Computed values

ZrNiSn [Pnma] | HSE | theoretical band gap 0.00 eV; vs measured: ZrNiSn (half-Heusler, F-43m): band gap 0.45 eV (single crystal, optical reflectivity with Kramers-Kronig analysis)